CaSmHf3N5 (R3m) by r2SCAN => cell volume per atom 12.9 Å^3/atom
RaCo2F6 (Fm-3m) by HSE06 => cell volume per atom 15.2 Å^3/atom
ZnV2O6 (zinc metavanadate) (Cmce) by r2SCAN => cell volume per atom 11.6 Å^3/atom [measured: ZnV2O6 (C2): volume 11.07 Å³/atom (diffraction)]
Sc3As5O12 (I-43m) by r2SCAN => cell volume per atom 13.0 Å^3/atom